With r²SCAN, we obtain for ScSn2 (Cmmm) a volume of 23.8 Å³ per atom. With r²SCAN+U, we obtain for SrCr2(SeO3)4 (P2/m) a volume of 14.1 Å³ per atom. Calculations on CsKFeCl4 (P21) with r²SCAN+U+rVV10 yield a volume of 29.8 Å³ per atom. With r²SCAN+U, we obtain for Li2UBr6 (C2/m) a volume of 30.2 Å³ per atom. With r²SCAN, we obtain for Sc2MnAl3 (P63/mmc) a volume of 17.7 Å³ per atom. With r²SCAN+rVV10, we obtain for La6IrCl11 (C2/m) a volume of 27.7 Å³ per atom. Calculations on Na3CrN3 (Cmc21) with r²SCAN yield a volume of 13.7 Å³ per atom. Calculations on cesium uranyl chloride (C2/m) with r²SCAN+rVV10 yield a volume of 28.3 Å³ per atom. In experiments on Cs2UO2Cl4 (C2/m), the volume is 28.58 Å³/atom (100 K, diffraction). With r²SCAN, we obtain for Mg2Pd3Ag2 (R-3m) a volume of 17.0 Å³ per atom. Calculations on C12H20N14Ni (P-1) with r²SCAN+rVV10 yield a volume of 8.3 Å³ per atom. As measured, C12H20N14Ni (P-1) has a volume of 8.87 Å³/atom (173 K, diffraction). With r²SCAN+rVV10, we obtain for Sn5Po6 (C2/m) a volume of 34.2 Å³ per atom. Calculations on Li3SbO3 (I-43m) with r²SCAN yield a volume of 11.3 Å³ per atom.